| Formula | Space group | System | Theory | Calculated lowest direct band-gap energy E_dir [eV] | expt. |
|---|---|---|---|---|---|
| tetragonal CaCdO₂ | P4/mmm | - | HSE06@PBE | 2.569 | Cd0.5Ca0.5O (alloy, Fm-3m): optical gap 2.83 eV |
| trigonal WMoS₃Te | P3m1 | -1.5% equibiaxial strain in (0001) | GW (G₀W₀@LDA) | 1.375 | - |
| trigonal SnC₃O₈ | P3m1 | - | PBE | 1.277 | - |
| ordered W₀.₅Mo₀.₅O₃ | - | two-dimensional structure | HSE06 | 3.488 | - |